At the r²SCAN+rVV10 level, GaLiO2 [Pna21] shows a heat of formation of -2.25 eV atom⁻¹. According to r²SCAN, GdSeF [P4/nmm] has a heat of formation of -3.16 eV atom⁻¹. At the r²SCAN+rVV10 level, CrSeCl [Pmmn] shows a heat of formation of -1.16 eV atom⁻¹. At the r²SCAN level, Ti4Rh3 [I4/mmm] shows a heat of formation of -0.72 eV atom⁻¹. At the r²SCAN level, SrCdTl [C2/m] shows a heat of formation of -0.44 eV atom⁻¹. At the r²SCAN level, C16 NiZr2 [I4/mcm] shows a heat of formation of -0.30 eV atom⁻¹. In the lab, it shows a formation enthalpy of -93.5 kJ/mol (by direct synthesis calorimetry). According to r²SCAN, Pd2SmGe [Pnma] has a heat of formation of -0.93 eV atom⁻¹. According to r²SCAN, Ce5Zr3O16 [C222] has a heat of formation of -3.69 eV atom⁻¹. At the r²SCAN+rVV10 level, Th3Y [C2/m] shows a heat of formation of 0.05 eV atom⁻¹. According to r²SCAN, V2AgO6 [P-1] has a heat of formation of -2.00 eV atom⁻¹. At the r²SCAN+rVV10 level, NbI2Br2 [Immm] shows a heat of formation of -0.84 eV atom⁻¹. At the r²SCAN+rVV10 level, InSe [I4/mmm] shows a heat of formation of -0.61 eV atom⁻¹. Experiment gives InSe (rhombohedral, R3m) a formation enthalpy of -118 kJ/mol (298 K). According to r²SCAN+rVV10, CaCu5-type Cu5Y has a heat of formation of -0.19 eV atom⁻¹. At the r²SCAN level, In5RhLa [P4/mmm] shows a heat of formation of -0.58 eV atom⁻¹. At the r²SCAN level, PtFeZr4 [I422] shows a heat of formation of -0.41 eV atom⁻¹. According to r²SCAN, TmS [Fm-3m] has a heat of formation of -2.21 eV atom⁻¹.